Computed values

rhombohedral Al3B4N6As (R3m, rhombohedral), -0.8% equibiaxial strain in (0001) by MS-PBEl → volume 9 Å³/atom
triclinic C20H14N4 (P-1, triclinic), at p = 1.5 GPa by HSE06+D3 → volume 9 Å³/atom; vs experiment: C20H14N4 (P-1) at ambient pressure: volume = 10.10 Å³/atom (150 K, diffraction)
cubic ZrFeCo4 (F-43m, cubic) by PBEsol → volume 12 Å³/atom
cubic CoPt3 (Pm-3m, cubic), +0.5% [001] uniaxial strain by PBEsol → volume 14 Å³/atom; vs experiment: unstrained CoPt3 (Pm-3m): volume = 14.06 Å³/atom (diffraction)